First-principles data

We ran an estimate of Ce³⁺'s light (PBEsol ΔSCF and a learned potential's force constants) on perovskite lanthanum yttriate and found that its estimated Stokes shift of Ce³⁺ is 0.37 eV and its estimated width of each of Ce³⁺'s two emission bands at 300 K is 241 meV.
When Gd4Ga2O9 (P21/c) is calculated with an estimate of Ce³⁺'s light (PBEsol ΔSCF and a learned potential's force constants), the estimated Stokes shift of Ce³⁺ is 0.29 eV and the estimated width of each of Ce³⁺'s two emission bands at 300 K is 230 meV.